- Ba2DyBiO6 (Fm-3m), at 6 GPa: PET-OMat-S (machine-learned potential) volume 15.8 Å³/atom [measured: Ba2DyBiO6 (Fm-3m) at ambient pressure: volume = 15.81 Å³/atom (diffraction)]
- tetragonal NaLiHgTe2 (I-4m2): AM05 volume 28.6 Å³/atom
- trigonal Co2AsO6 (P-31m): DFT-LDA magnetic moment 0.12 μB/atom
- rhombohedral zirconium diselenide (R3m): r2SCAN+D3(BJ) computed band gap 0.20 eV [measured: ZrSe2 (P-3m1): band gap = 1.12 eV (single crystal, optical absorption)]
- orthorhombic K4Li2AlGaP4 (I222), biaxially strained by +1.5% in the (001) plane: GGA-PBEsol hole mass (harmonic mean over directions) 1.529 m_e, energy relative to the unstrained cell 1.876 meV/atom, mean in-plane stress, positive in tension 0.916 GPa
- orthorhombic NiCu2Al4 (Cmmm): GGA-PBEsol volume 13.6 Å³/atom
- tetragonal Tl2SeCl4Br2 (I4/mmm), biaxially strained by +1.5% in the (001) plane: GGA-PBEsol hole mass (harmonic mean over directions) 1.477 m_e, energy relative to the unstrained cell 0.892 meV/atom, mean in-plane stress, positive in tension 0.392 GPa
- tetragonal Hf2ReRh (P4/mmm), cell parameters taken from Hf2MnRh: GGA-PBEsol bulk modulus 276 GPa
- trigonal RuCo6Ag3 (P3m1): GGA-PBEsol density of states within about 0.2 eV of the Fermi level 0.776 states/eV per atom, spin polarisation near the Fermi level -34.15 %, largest spin moment on one atom 1.762 μB
- V2MoTe6 (P-1): rVV10 volume 26.3 Å³/atom
- monoclinic potassium thiogallate (C2): HSE06 hybrid DFT electron effective mass 0.36 m_e
- triclinic C4N5S3 (P-1), -2% axial strain in the [010] direction: HSE06+D3(BJ) density of states within about 0.4 eV of the Fermi level 0.154 states/eV per atom
- tetragonal MgGeS2 (P4/mmm): TPSSh volume 18.5 Å³/atom
- hexagonal Sc2InS (P6_3/mmc): GGA-PBEsol volume 20.3 Å³/atom
- trigonal Ga5AlAs4Sb2 (P3m1): GGA-PBEsol volume 24.7 Å³/atom
- orthorhombic ordered SnS0.5Te0.5 (Amm2), cell parameters taken from Pb2STe: HSE06 hybrid DFT computed band gap 0.39 eV
- tetragonal Tl2VSCl5 (I4mm), biaxially strained by +3% in the (001) plane: r2SCAN meta-GGA energy relative to the unstrained cell 2.687 meV/atom, mean in-plane stress, positive in tension 0.579 GPa
- C22H18Cl2N2Pd (P-1), at 6 GPa: MN15 computed smallest direct gap 5.360 eV
- tetragonal Sc3Pt2Ag (P4/mmm): mBEEF volume 18.4 Å³/atom
- Hg3SeTe2 (Cm), Cm order: PET-MAD-S 1.6+D3(BJ) (machine-learned potential) energy relative to the Cc order 3.784 meV/atom
- delafossite PdCoO2, -2% axial strain in the [0001] direction: HSE06 hybrid DFT volume 10.1 Å³/atom
- tetragonal PbCdSn2Se4 (I4/mmm), cell parameters taken from PbCdSn2S4: AM05 density of states within about 0.2 eV of the Fermi level 0.077 states/eV per atom
- hexagonal DySH (P-6m2): SCAN+rVV10 largest spin moment on one atom 4.932 μB
- orthorhombic CoPd5 (Cmmm), at 7.5 gigapascals: r2SCAN meta-GGA lattice constant a 3.804 Å, lattice constant b 11.49 Å, lattice constant c 3.831 Å, density 11.72 g/cm³, mean distance to the nearest neighbour 2.668 Å, shortest distance from Co to its first shell of neighbours 2.661 Å
- rhombohedral Rh3Ni2 (R-3m): revTPSS magnetic moment 0.32 μB/atom
- trigonal Ga5Al3Se5S3 (P3m1), at 6 gigapascals: GLLB-SC hole mass (harmonic mean over directions) 0.451 m_e
- tetragonal YCu2Sn2 (P4/nmm): AM05 density of states within about 0.2 eV of the Fermi level 0.316 states/eV per atom
- tetragonal UAuC2 (P4/nmm): MACE-MPA-0 (machine-learned potential) lowest optical phonon at the zone centre (negative if imaginary) -79.32 cm⁻¹
- Te2Se (R3m), at 1 GPa: rev-vdW-DF2 volume 29.7 Å³/atom
- orthorhombic Na2SiSe3 (Cmc2_1), biaxially strained by +0.5% in the (001) plane: PET-OMat-S+D3(BJ) (machine-learned potential) volume 27.2 Å³/atom
- monoclinic NbWSe5 (P2_1/m): r2SCAN+rVV10 lattice constant a 9.457 Å, lattice constant b 3.446 Å, lattice constant c 10.25 Å, density 7.238 g/cm³, mean distance to the nearest neighbour 2.510 Å, β of the conventional cell 112.7 °
- tetragonal VZnGa2 (I-4m2): PET-MAD-S 1.6 (machine-learned potential) bulk modulus 120 GPa